Mg3TeSe2 (#71), (010) biaxial strain, ε = +1% | hybrid DFT (HSE06) | unit-cell edge length a 4.004 angstrom | b-axis length 5.603 angstrom | unit-cell parameter c 12.05 angstrom | mass density 4.404 g/cm3 | mean distance to the closest neighbouring atom 2.744 angstrom | minimum first-shell distance around Se 2.715 angstrom
6H-Ta2Ba4O9 (#176) | hybrid DFT (HSE06) | unit-cell edge length a 6.093 angstrom | unit-cell parameter c 16.51 angstrom | mass density 6.604 g/cm3 | mean distance to the closest neighbouring atom 2.148 angstrom | minimum first-shell distance around Ta 1.891 angstrom | longest Ta–neighbour distance in the first coordination sphere 1.891 angstrom [observed: a = 6.189, c = 16.128 Å (diffraction)]
chalcostibite CuSbS2 (Pnma), -1.2% uniaxial strain along [010] | hybrid DFT (HSE06) | unit-cell edge length a 6.065 angstrom | b-axis length 3.756 angstrom | unit-cell parameter c 14.63 angstrom | mass density 4.972 g/cm3 | mean distance to the closest neighbouring atom 2.347 angstrom | minimum first-shell distance around Sb 2.428 angstrom [observed: CuSbS2 (Pnma): a = 6.018, b = 3.796, c = 14.495 Å (diffraction, on the paper's own axes); unstrained CuSbS2 (orthorhombic, Pnma): density = 4.98 g/cm³]
CaBaSi4 (#191) | DFT (r2SCAN) | unit-cell edge length a 4.079 angstrom | unit-cell parameter c 18.85 angstrom | mass density 3.542 g/cm3 | mean distance to the closest neighbouring atom 2.676 angstrom
AlCr8 (#139), uniaxially strained by -0.5% along [001] | DFT (r2SCAN) | unit-cell edge length a 8.575 angstrom | unit-cell parameter c 2.815 angstrom | mass density 7.106 g/cm3 | mean distance to the closest neighbouring atom 2.403 angstrom | minimum first-shell distance around Cr 2.313 angstrom | longest Cr–neighbour distance in the first coordination sphere 2.990 angstrom
Hf3Pb2CaO9 (#65), 4.5 GPa | DFT (r2SCAN) | unit-cell edge length a 5.768 angstrom | b-axis length 17.26 angstrom | unit-cell parameter c 4.060 angstrom | mass density 9.319 g/cm3 | mean distance to the closest neighbouring atom 2.168 angstrom | minimum first-shell distance around Hf 2.024 angstrom
Sn2PbMgSe4 (#10) | DFT (r2SCAN) | unit-cell edge length a 7.268 angstrom | b-axis length 4.196 angstrom | unit-cell parameter c 7.325 angstrom | mass density 6.176 g/cm3 | mean distance to the closest neighbouring atom 2.914 angstrom | ∠(a, c) of the conventional cell 109.2 degrees
SrRuO3 (Pnma) | DFT (PBEsol) | unit-cell edge length a 5.512 angstrom | b-axis length 7.815 angstrom | unit-cell parameter c 5.533 angstrom | mass density 6.595 g/cm3 | mean distance to the closest neighbouring atom 2.079 angstrom [observed: a = 5.532, b = 7.849, c = 5.573 Å (orthorhombic perovskite, Pnma setting, powder XRD, on the paper's own axes), density = 6518 kg/m³ (orthorhombic perovskite)]
α-trizinc diphosphide (#137), (001) biaxial strain, ε = -2% | hybrid DFT (HSE06) | unit-cell edge length a 7.927 angstrom | unit-cell parameter c 11.62 angstrom | mass density 4.696 g/cm3 | mean distance to the closest neighbouring atom 2.351 angstrom | minimum first-shell distance around P 2.319 angstrom | longest P–neighbour distance in the first coordination sphere 2.576 angstrom [observed: unstrained Zn3P2 (P42/nmc): density = 4.55 g/cm³ (288 to 298 K); unstrained Zn3P2 (tetragonal, Zn3P2 type (D5_9), P42/nmc): a = 8.113, c = 11.47 Å (single crystal, single-crystal X-ray diffraction)]
ZnCo2Sc3 (#123) | DFT (PBEsol) (remark: not the ground state; doubtful) | unit-cell edge length a 3.107 angstrom | unit-cell parameter c 9.742 angstrom | mass density 5.616 g/cm3 | mean distance to the closest neighbouring atom 2.694 angstrom
CuAu2Y3Mg3 (#189), (11-20) biaxial strain, ε = -1.2% | DFT (r2SCAN) | unit-cell edge length a 7.542 angstrom | unit-cell parameter c 3.958 angstrom | mass density 6.705 g/cm3 | mean distance to the closest neighbouring atom 2.848 angstrom | minimum first-shell distance around Cu 2.678 angstrom | longest Cu–neighbour distance in the first coordination sphere 2.699 angstrom
AlCo3Mo2 (#65), 2 GPa | DFT (r2SCAN) | unit-cell edge length a 4.188 angstrom | b-axis length 12.98 angstrom | unit-cell parameter c 2.694 angstrom | mass density 8.976 g/cm3 | mean distance to the closest neighbouring atom 2.419 angstrom | minimum first-shell distance around Al 2.322 angstrom
6H-SiC (P63mc) | hybrid DFT (HSE06) | unit-cell edge length a 3.072 angstrom | unit-cell parameter c 15.07 angstrom | mass density 3.244 g/cm3 | mean distance to the closest neighbouring atom 1.881 angstrom | minimum first-shell distance around Si 1.880 angstrom | longest Si–neighbour distance in the first coordination sphere 1.889 angstrom [observed: a = 3.081, c = 15.092 Å (6H), density = 3.21 g/cm³ (6H)]
BaSr4SnS6 (C2/m) | DFT (r2SCAN) | unit-cell edge length a 7.446 angstrom | b-axis length 12.94 angstrom | unit-cell parameter c 7.442 angstrom | mass density 3.925 g/cm3 | mean distance to the closest neighbouring atom 2.990 angstrom | ∠(a, c) of the conventional cell 109.5 degrees
Ga2BPAs2 (#44) | hybrid DFT (HSE06) | unit-cell edge length a 3.688 angstrom | b-axis length 11.24 angstrom | unit-cell parameter c 5.364 angstrom | mass density 4.945 g/cm3 | mean distance to the closest neighbouring atom 2.181 angstrom | minimum first-shell distance around B 2.081 angstrom
OsO4 (osmium tetraoxide) (#121), 2 GPa | HSE06+D3 | unit-cell edge length a 4.365 angstrom | unit-cell parameter c 7.943 angstrom | mass density 5.580 g/cm3 | mean distance to the closest neighbouring atom 1.700 angstrom | minimum first-shell distance around O 1.700 angstrom | longest O–neighbour distance in the first coordination sphere 1.700 angstrom [observed: OsO4 (C2/c) at ambient pressure: density = 4.91 g/cm³ (295 K)]
C22H10Cl4N2 (#2), 1 GPa | r²SCAN+D3(BJ) | unit-cell edge length a 6.978 angstrom | b-axis length 8.374 angstrom | unit-cell parameter c 8.568 angstrom | mass density 1.715 g/cm3 | mean distance to the closest neighbouring atom 1.238 angstrom | minimum first-shell distance around H 1.082 angstrom
FeSi-type chromium monogermanide, tetrahedral spin order | DFT (PBEsol) | unit-cell edge length a 4.691 angstrom | mass density 8.021 g/cm3 | mean distance to the closest neighbouring atom 2.366 angstrom [observed: CrGe (FeSi type, P213): a = 4.78 Å]
Sc2SbSe (Pmmn) | DFT (r2SCAN) | unit-cell edge length a 4.017 angstrom | b-axis length 6.658 angstrom | unit-cell parameter c 6.996 angstrom | mass density 5.159 g/cm3 | mean distance to the closest neighbouring atom 2.818 angstrom
HfTi2PbO6 (#225), 8 GPa | DFT (r2SCAN) | unit-cell edge length a 7.674 angstrom | mass density 8.487 g/cm3 | mean distance to the closest neighbouring atom 2.077 angstrom | ⟨d⟩ from the Hf site to its 12 NNs 2.713 angstrom
In2GaBNP3 (P1) | hybrid DFT (HSE06) | unit-cell edge length a 5.275 angstrom | b-axis length 5.292 angstrom | unit-cell parameter c 6.124 angstrom | mass density 4.965 g/cm3 | mean distance to the closest neighbouring atom 1.960 angstrom | minimum first-shell distance around In 2.211 angstrom
GaIr3La2Si4 (#115), 1.5 GPa | DFT (r2SCAN) | unit-cell edge length a 4.223 angstrom | unit-cell parameter c 9.998 angstrom | mass density 9.655 g/cm3 | mean distance to the closest neighbouring atom 2.590 angstrom
L10 CuAu | DFT (PBEsol) | unit-cell edge length a 2.782 angstrom | unit-cell parameter c 3.674 angstrom | mass density 15.21 g/cm3 | mean distance to the closest neighbouring atom 2.692 angstrom [observed: a = 2.8, c = 3.67 Å (diffraction); CuAu (tetra-auricupride, P4/mmm): density = 15.03 g/cm³]
rhombohedral lanthanum iron oxide (#167) | DFT (r2SCAN) | unit-cell edge length a 5.611 angstrom | unit-cell parameter c 13.44 angstrom | mass density 6.600 g/cm3 | mean distance to the closest neighbouring atom 2.088 angstrom | minimum first-shell distance around La 2.397 angstrom | longest La–neighbour distance in the first coordination sphere 2.794 angstrom [observed: LaFeO3 (orthorhombic perovskite, Pbnm setting, Pnma): density = 6.656 g/cm³ (X-ray density)]